ZrTa6C7 (space group R-3m), ε_[0001] = -2%, uniaxial
functional: DFT (PBEsol)
volume: 11.1 Å^3/atom

HfWS5 (space group I4mm), external pressure of 2 GPa
functional: WC
volume: 32.8 Å^3/atom

ordered Cd0.5Zn0.5Se (space group P3m1), external pressure of 6 GPa
functional: Stillinger-Weber (force field)
volume: 23.0 Å^3/atom

Se (space group P3_121), (0001) biaxial strain, ε = -2.4%
functional: revPBE+D3(BJ)
volume: 22.3 Å^3/atom
measured: unstrained Se (P3221): volume = 27.10 Å³/atom (diffraction)